1. C17H17ClN2O3 (P-1), N vacancy, site 2i at 0.46 0.76 0.42: r2SCAN+rVV10 with HSE06 band edges number of singly occupied orbitals in the +1 charge state 0.00, number of singly occupied orbitals in the 0 charge state 1, number of singly occupied orbitals in the -1 charge state 0.00
2. Pb3O4 (P42/mbc): DFT-r2SCAN calculated VBM–CBM gap 1.5 eV [lab value: band gap 2.1 eV (powder, optical)]
3. hexagonal lanthana (P-3m1), interstitial Be (Be_i) diffusion, q=+2: DFT-r2SCAN (remark: The lowest form's or the saddle's largest moves, in the smaller cell and then in HSE06, add up to over 0.8 Å, so HSE06's value is less sure; At the lowest form, HSE06 distorts the whole of the smaller supercell about twice as far as r2SCAN does) migration barrier within the (0 0 1) plane 0.75 eV, upper limit on E_mig for 3D diffusion 1.69 eV
4. wakefieldite (yttrium orthovanadate), Cl-on-O substitution: DFT-HSE06 (remark: further charges may be stable) trap level Et − Ev (0/+1) 2.90 eV, donor ionization energy (0/+1) 1.67 eV
5. PdSe2O5 (C2/c), (110) surface, ending in SeO over 2 O, from the bulk band edges: r2SCAN+rVV10 electron affinity 4.0 eV
6. NbS2 (R-3m), (01-18) surface, ending in S (out of NbS2) over NbS (out of NbS2) and NbS2: r2SCAN+rVV10 work function φ 5.6 eV
7. B1 magnesia, pair made of the O vacancy and a Ti-on-Mg substitution: PBE0 (remark: Ti_Mg–v_O(+4) may not be converged) E_bind (energy released on pairing) for (Ti_Mg-V_O)^{+4} from Ti_Mg^{+2} + V_O^{+2} -1.92 eV
8. tellurite (tellurium dioxide), Al-on-Te substitution: r2SCAN+rVV10 with HSE06 band edges (remark: further charges may be stable) number of singly occupied orbitals in the 0 charge state 1, number of singly occupied orbitals in the -1 charge state 0.00
9. (Ti0.25Al0.75)2O3 (P-1), random alloy: r2SCAN+U heat of formation -3.3 eV/atom
10. GaAlSe3 (Cmc2_1): r2SCAN+rVV10 monolayer thickness t (top to bottom atomic plane) 7.16 Å, interlayer spacing in the crystal 9.77 Å, shortest interatomic distance between layers 3.92 Å
11. BaSi7N10 (Pc), K-on-Ba substitution: r2SCAN with HSE06 band edges (remark: further charges may be stable) ZPL of the conduction-band-to-defect transition (initial charge state 0) 4.23 eV, Franck-Condon shift dFC for capture of an electron by a center of charge 0 0.86 eV, average phonon energy ⟨ħω⟩ for electron trapping at a defect of charge 0 87 meV, lower-bound Huang-Rhys factor for capture of an electron by the defect with charge 0 9.8, classical barrier height Eb for radiationless electron capture at defect charge 0 3.33 eV, PL band maximum ħω_max for radiative capture of a CBM electron in charge state 0 3.38 eV
12. SrAg2V4O12 (P4/nbm), (110) surface, ending in half a plane of SrAg over 2 O, from the bulk band edges: DFT-HSE06 electron affinity 2.7 eV
13. AsP (P2_1/m): r2SCAN+rVV10 exfoliation energy normalised by in-plane area 15.4 meV/Å², layer exfoliation energy (ΔE_exf) 78 meV/atom, single-layer ionization energy (IE) 5.82 eV, electron affinity of the monolayer 4.05 eV
14. ordered Hf0.75Zr0.25O2 (P-1), F-on-O substitution, 2i site at (0.43, 0.35, 0.83), under the growth conditions most favorable for the defect: r2SCAN with HSE06 band edges (remark: further charges may be stable) defect formation energy with EF halfway between the VBM and CBM -1.45 eV
15. monoclinic gallium(III) oxide, pair made of a S-on-O substitution and a C-on-O substitution: DFT-r2SCAN (remark: at or just beyond a band edge in HSE06) trap level Et − Ev (-2/0) 3.53 eV
16. GaAl3Sb4 (P-43m), (100) surface, ending in half a plane of Al over 2 Sb, from the bulk band edges: DFT-HSE06 electron affinity 3.6 eV